Within optPBE-vdW, CrB-type YSi (uniaxial strain ∥ [010]: -4.5%) (remark: without LO-TO splitting) is found to have a maximum zone-center phonon frequency (no LO-TO splitting) of 357 1/cm. Within r2SCAN, Cs₂CuCl (Cmcm, no. 63) (remark: without LO-TO splitting) is found to have a maximum zone-center phonon frequency (no LO-TO splitting) of 212 1/cm. HfS3 (P21/m) was studied in r2SCAN+D3(BJ) (remark: without LO-TO splitting), where its maximum zone-center phonon frequency (no LO-TO splitting) equals 534 1/cm. As measured, it has a highest zone-centre phonon of 524 cm⁻¹ (monoclinic P2_1/m, single crystal, 300 K, Raman). 2H-CuAlO₂ (under 8 GPa) was studied in r2SCAN (remark: without LO-TO splitting), where its maximum zone-center phonon frequency (no LO-TO splitting) equals 899 1/cm. As measured, CuAlO2 (delafossite, R-3m) at ambient pressure has a highest zone-centre phonon of 767 cm⁻¹ (powder, Raman spectroscopy). LaNi2Ga (R-3m) was studied in MACE-MPA-0 (machine-learned potential) (remark: without LO-TO splitting), where its maximum zone-center phonon frequency (no LO-TO splitting) equals 223 1/cm. TaAs (P6̄m2, no. 187) was studied in PBEsol (remark: without LO-TO splitting), where its maximum zone-center phonon frequency (no LO-TO splitting) equals 250 1/cm. In experiments on TaAs (non-centrosymmetric body-centred tetragonal, I41md), the highest zone-centre phonon is 260.9 cm⁻¹ (single crystal, 300 K, polarized Raman scattering). In4GaP2Sb3 (R3m) (+1.6% biaxial strain in the (0001) plane) was studied in r2SCAN (remark: without LO-TO splitting), where its maximum zone-center phonon frequency (no LO-TO splitting) equals 306 1/cm. NiCo₅ (P2/m, no. 10) (with the lattice vectors of NiCu₅) was studied in PBEsol (remark: without LO-TO splitting), where its maximum zone-center phonon frequency (no LO-TO splitting) equals 244 1/cm. Within r2SCAN, CrB-type VB (-1.2% equibiaxial strain in (100)) (remark: without LO-TO splitting) is found to have a maximum zone-center phonon frequency (no LO-TO splitting) of 822 1/cm. Within r2SCAN+D3(BJ)-ATM, SiS₂ (P3₂21, no. 154) (under 1.5 GPa) (remark: without LO-TO splitting) is found to have a maximum zone-center phonon frequency (no LO-TO splitting) of 558 1/cm. When SiS2 (bulk chain structure of edge-sharing tetrahedra, Ibam) at ambient pressure is measured, the highest zone-centre phonon is 630 cm⁻¹ (Raman). ordered AlP₀.₇₅As₀.₂₅ (Amm2, no. 38) (-3% equibiaxial strain in (010)) was studied in PBEsol (remark: without LO-TO splitting), where its maximum zone-center phonon frequency (no LO-TO splitting) equals 450 1/cm. Ba₂LaNbO₆ (I4/m, no. 87) was studied in r2SCAN (remark: without LO-TO splitting), where its maximum zone-center phonon frequency (no LO-TO splitting) equals 768 1/cm. Within PET-OMat-S (machine-learned potential), NbZn₂Ga (P4/mmm, no. 123) (uniaxial strain ∥ [100]: -0.75%) (remark: without LO-TO splitting) is found to have a maximum zone-center phonon frequency (no LO-TO splitting) of 240 1/cm. V₂Os (P3̄m1, no. 164) was studied in PBEsol (remark: without LO-TO splitting), where its maximum zone-center phonon frequency (no LO-TO splitting) equals 304 1/cm. Within HSE06, BeCdSeTe (Pmm2, no. 25) (+1.5% equibiaxial strain in (100)) (remark: without LO-TO splitting) is found to have a maximum zone-center phonon frequency (no LO-TO splitting) of 461 1/cm. Within PET-OMat-S (machine-learned potential), MgCd₄Se₂Te₃ (R3m, no. 160) (remark: without LO-TO splitting) is found to have a maximum zone-center phonon frequency (no LO-TO splitting) of 262 1/cm. Within PBEsol, K2MgGeTe4 (I-42m) (remark: without LO-TO splitting) is found to have a maximum zone-center phonon frequency (no LO-TO splitting) of 261 1/cm. Within HSE06, MgLaNi₂Zn₂ (P3̄m1, no. 164) (remark: without LO-TO splitting) is found to have a maximum zone-center phonon frequency (no LO-TO splitting) of 263 1/cm. Mg₂Zn₂STe₂Se (Pm, no. 6) was studied in PBEsol (remark: without LO-TO splitting), where its maximum zone-center phonon frequency (no LO-TO splitting) equals 318 1/cm. HfMnRuRh (F4̄3m, no. 216) was studied in PET-OMat-S (machine-learned potential) (remark: without LO-TO splitting), where its maximum zone-center phonon frequency (no LO-TO splitting) equals 190 1/cm. HZnOF (Pnma) was studied in SevenNet-l3i5 (machine-learned potential) (remark: without LO-TO splitting), where its maximum zone-center phonon frequency (no LO-TO splitting) equals 3531 1/cm. Within PBEsol, ordered In₀.₅Sc₀.₅N (I4̄2d, no. 122) (remark: without LO-TO splitting) is found to have a maximum zone-center phonon frequency (no LO-TO splitting) of 609 1/cm. Mg₃Pd₆Ag₂Au (C2/m, no. 12) was studied in PBEsol (remark: without LO-TO splitting), where its maximum zone-center phonon frequency (no LO-TO splitting) equals 253 1/cm. Within HSE06, La₂NiInC (P4/mmm, no. 123) (remark: without LO-TO splitting) is found to have a maximum zone-center phonon frequency (no LO-TO splitting) of 737 1/cm. Within PBEsol, TiFeIrZn (F4̄3m, no. 216) (remark: without LO-TO splitting) is found to have a maximum zone-center phonon frequency (no LO-TO splitting) of 250 1/cm. Within HSE06, Cs₃KMoWO₈ (P3m1, no. 156) (remark: without LO-TO splitting) is found to have a maximum zone-center phonon frequency (no LO-TO splitting) of 966 1/cm. Within SevenNet-0 (machine-learned potential), L10 FePt (remark: without LO-TO splitting) is found to have a maximum zone-center phonon frequency (no LO-TO splitting) of 139 1/cm. SrSnO₃ (Cmcm, no. 63) was studied in HSE06 (remark: without LO-TO splitting), where its maximum zone-center phonon frequency (no LO-TO splitting) equals 689 1/cm. ZrHgS2 (R-3m) was studied in r2SCAN (remark: without LO-TO splitting), where its maximum zone-center phonon frequency (no LO-TO splitting) equals 336 1/cm. Ga2BP3 (Cmc21) was studied in r2SCAN (remark: without LO-TO splitting), where its maximum zone-center phonon frequency (no LO-TO splitting) equals 697 1/cm. ZrGe₂O₆ (P3̄1m, no. 162) was studied in r2SCAN (remark: without LO-TO splitting), where its maximum zone-center phonon frequency (no LO-TO splitting) equals 768 1/cm. Within PBEsol, ordered BeSe₀.₅Te₀.₅ (I4̄2d, no. 122) (+1.5% equibiaxial strain in (100)) (remark: without LO-TO splitting) is found to have a maximum zone-center phonon frequency (no LO-TO splitting) of 562 1/cm.